Calculated properties

PBE0@PBE gives PbCl2-type BaI2 (ε_biax = +4.5% in the (001) plane) a calculated smallest direct gap of 5.280 eV.

PBEsol predicts that Li3SrAlTe4 [P-43m, No. 215] has a calculated smallest direct gap of 1.327 eV.

SCAN gives SnSi5 [I-4m2, No. 119] (uniaxial strain ε = -2.4% along [100]) a calculated smallest direct gap of 0.343 eV.

PBE0 predicts that Ga3P2As [I-4m2] has a calculated smallest direct gap of 2.595 eV.

GW (G0W0 from PBE) predicts that ordered MgS0.5Se0.5 [P-4m2, No. 115] (under uniaxial strain of +1.6% in the [001] direction, other dimensions fixed) has a calculated smallest direct gap of 4.186 eV.

When SnO2 (P42/mnm) is measured, the band gap is 3.6 eV (300 K, optical). PBE+SOC gives anatase-type SnO2 [I41/amd] a calculated smallest direct gap of 1.344 eV.

Measurements on ZnS (P63mc) find a band gap of 3.85 eV (4H). PBE gives 4H-ZnS (initial structure: P63mc, variant 1) a calculated smallest direct gap of 2.045 eV.

SCAN predicts that I2O5 [P2_1/c, No. 14] (ε_biax = -3% in the (010) plane) has a calculated smallest direct gap of 3.096 eV.

HSEsol predicts that ordered TlCl0.5Br0.5 [P4/mmm, No. 123] has a calculated smallest direct gap of 2.521 eV.

In the lab, unstrained ZrO2 (monoclinic, P21/c) shows a smallest direct gap of 5.3 eV (electron energy loss spectroscopy). HSE06@PBE gives baddeleyite (ZrO2) (under biaxial strain of -4.5% in the (001) plane, other dimensions fixed) a calculated smallest direct gap of 5.881 eV.

When Mg0.25Zn0.75O (alloy, P63mc) is measured, the band gap is 3.83 eV (film, optical absorption). HSE06@PBE gives ordered Mg0.25Zn0.75O [P3m1, No. 156] (ε_biax = +0.5% in the (0001) plane) a calculated smallest direct gap of 2.992 eV.

HSE06@PBE gives AuGaI4 [C2/m, No. 12] (at 3 GPa) a calculated smallest direct gap of 1.134 eV.

PBE gives ordered CdSe0.4Te0.6 [I-4m2, No. 119] (at 3 GPa) a calculated smallest direct gap of 0.593 eV.

LDA gives InAl2N3 [Cc, No. 9] (under biaxial strain of +1.5% in the (010) plane, other dimensions fixed) a calculated smallest direct gap of 1.914 eV.

r2SCAN gives SiGe [Pm] a calculated smallest direct gap of 0.543 eV.

PBEsol gives MgS [Fm-3m] (on the lattice of MgSe) a calculated smallest direct gap of 2.611 eV.

HSE06@PBE gives ordered Sn0.125Si0.875C [P3m1, No. 156] a calculated smallest direct gap of 3.572 eV.

r²SCANh predicts that YAl2N3 [P3m1] has a calculated smallest direct gap of 3.782 eV.

Experiment gives unstrained Mo0.5W0.5S2 (alloy, P63/mmc) a smallest direct gap of 1.86 eV (300 K, A exciton transition energy, exciton binding not added). r²SCAN+D3(BJ) predicts that WMoS4 [Cm] (-1.2% biaxial strain in the (100) plane) has a calculated smallest direct gap of 1.457 eV.

HSE06 gives LuGa2AlO6 [R3] a calculated smallest direct gap of 5.165 eV.

HSE06@PBE predicts that La2YLuO6 [P3m1, No. 156] (at 3 GPa) has a calculated smallest direct gap of 5.710 eV.

LDA predicts that Zn2HfGeO6 [R3, No. 146] has a calculated smallest direct gap of 2.751 eV.

Experiment gives BN (hexagonal (layered), P63/mmc) a smallest direct gap of 6.42 eV (film, 300 K, photocurrent excitation spectroscopy). HSEsol gives h-BN (under uniaxial strain of -2.4% in the [1-100] direction, other dimensions fixed) a calculated smallest direct gap of 4.874 eV.

rev-vdW-DF2 predicts that ZrPtSe4 [P2/m, No. 10] (remark: doubtful: the gap is so narrow that the bands may be crossed or inverted) has a calculated smallest direct gap of 0.493 eV.